CaSb (P63/mmc), +4.5% biaxial strain in the (0001) plane | HSE06 hybrid DFT | calculated band gap 0.00 eV
MgZn<sub>3</sub>Hg<sub>2</sub>Te<sub>6</sub> (#5), under biaxial strain of +0.8% in the (001) plane | HSE06 hybrid DFT | calculated band gap 1.41 eV
MgCd<sub>3</sub>Hf<sub>4</sub>N<sub>8</sub> (#5) | HSE06 hybrid DFT | calculated band gap 2.77 eV
Mg<sub>2</sub>CdSn<sub>3</sub>O<sub>6</sub> (#8) | HSE06+D3 | calculated band gap 2.50 eV
Cu<sub>2</sub>InAlS<sub>2</sub>Se<sub>2</sub> (#1) | r2SCAN meta-GGA | calculated band gap 0.94 eV
Y<sub>5</sub>Sc<sub>3</sub>Sb<sub>8</sub> (#166) | HSE06 hybrid DFT | calculated band gap 0.00 eV
C<sub>10</sub>H<sub>8</sub>BrNO<sub>2</sub>S (#2) | HISS | calculated band gap 4.96 eV
Ta<sub>2</sub>NbRu<sub>3</sub> (#123) | SCAN | calculated band gap 0.00 eV
CaCu<sub>2</sub>Ga (#166) | HSE06 hybrid DFT | calculated band gap 0.00 eV
ordered Ga<sub>1.5</sub>Al<sub>0.5</sub>O<sub>3</sub> (#36) | M06-SX | calculated band gap 4.39 eV; vs observed: Ga1.5Al0.5O3 (alloy, monoclinic beta, C2/m): band gap = 5.15 eV (film, XPS energy loss onset)
K<sub>4</sub>Ag<sub>3</sub>AuZr<sub>2</sub>S<sub>8</sub> (#5), +1.6% strain along the [001] axis, no transverse cell relaxation | HSE06 hybrid DFT | calculated band gap 2.59 eV
Zr<sub>8</sub>C<sub>4</sub>O (#115) | GGA-PBEsol | calculated band gap 0.00 eV
HfMo<sub>2</sub>Mn (#216) | vdW-DF3-opt1 | calculated band gap 0.00 eV
AsAl<sub>3</sub>N<sub>3</sub>Sb (#8), using the InAl<sub>3</sub>N<sub>3</sub>Sb cell parameters | GGA-PBEsol | calculated band gap 0.00 eV
Ti2FeCoSb2 (R3m) | r2SCAN meta-GGA (remark: doubtful) | calculated band gap 0.00 eV
Al8PAs5Sb2 (R3m) | HSE06 hybrid DFT | calculated band gap 1.14 eV
CaAgSn2 (P4/nmm) | r2SCAN meta-GGA | calculated band gap 0.00 eV
Ge<sub>3</sub>Pb<sub>4</sub>C<sub>3</sub> (#160) | GGA-PBEsol | calculated band gap 0.00 eV
Ag<sub>4</sub>CuCl<sub>5</sub> (#160) | vdW-DF-C09 | calculated band gap 0.55 eV
Au6In2Bi (C2/m) | r2SCAN+SOC | calculated band gap 0.00 eV
Pb<sub>2</sub>Hg<sub>2</sub>S<sub>3</sub>Te (#47), using the Cd<sub>2</sub>Hg<sub>2</sub>S<sub>3</sub>Te cell parameters | HSE06 hybrid DFT | calculated band gap 0.00 eV
NiCu<sub>3</sub>Ru<sub>5</sub> (#44), under biaxial strain of +0.5% in the (001) plane | GGA-PBEsol | calculated band gap 0.00 eV
Sr3Ca3As4P2 (P-62m) | r2SCANh | calculated band gap 0.90 eV
C<sub>28</sub>H<sub>14</sub>Cl<sub>2</sub>N<sub>4</sub> (#2) | M06-SX | calculated band gap 0.48 eV
CaSn2Te3 (P-3m1), -1% biaxial strain in the (0001) plane | DFT-LDA | calculated band gap 0.45 eV
CS<sub>14</sub> (#166), pressure: 2 GPa | HSE06+D3 | calculated band gap 3.45 eV
chalcopyrite-type CuPN<sub>2</sub>, -2.4% uniaxial deformation along [001] | HSE06 hybrid DFT | calculated band gap 3.33 eV
NbMoAs<sub>4</sub> (#10), +0.75% shear, axes [010] and [001] | HSE06 hybrid DFT | calculated band gap 0.00 eV
CsCl-type CoSi (Pm-3m), +1.6% uniaxial strain along [001] | PBEsol+DMFT | calculated band gap 0.00 eV
TiFeCoSi (#216) | GGA-PBEsol | calculated band gap 0.00 eV
CaCdOS (#186), +1.5% strain along the [0001] axis, no transverse cell relaxation | MN12-SX | calculated band gap 2.62 eV
Mn<sub>3</sub>Al<sub>4</sub> (#71) | GGA-PBEsol | calculated band gap 0.00 eV